PET-OMat-S (machine-learned potential) gives monoclinic ordered NiSi$_{0.25}$Ge$_{0.75}$ (Cm, no. 8) a V/N of 13.3 Å³/atom.
In the lab, unstrained Al1 Mo4 S8 (F-43m) shows a volume of 17.65 Å³/atom (diffraction). DFT (PBEsol) gives cubic Al1 Mo4 S8 (F-43m, no. 216) (biaxial ε$_{∥}$ = -0.75%, (001) plane) a V/N of 17.2 Å³/atom.